DFT results

Within r2SCAN+rVV10, Ba2CuO2I (space group C2/m) is found to have a volume of 29.2 Å³ per atom. In the lab, Ba2CuO2I (P21/m) shows a volume of 28.10 Å³/atom (diffraction).